DFT results

| formula | symmetry | method | volume [Å³ per atom] | experimental value |
|---|---|---|---|---|
| Ba2GdInTe5 | Cmc21 | BLYP | 41 | volume 35.32 Å³/atom (153 K, diffraction) |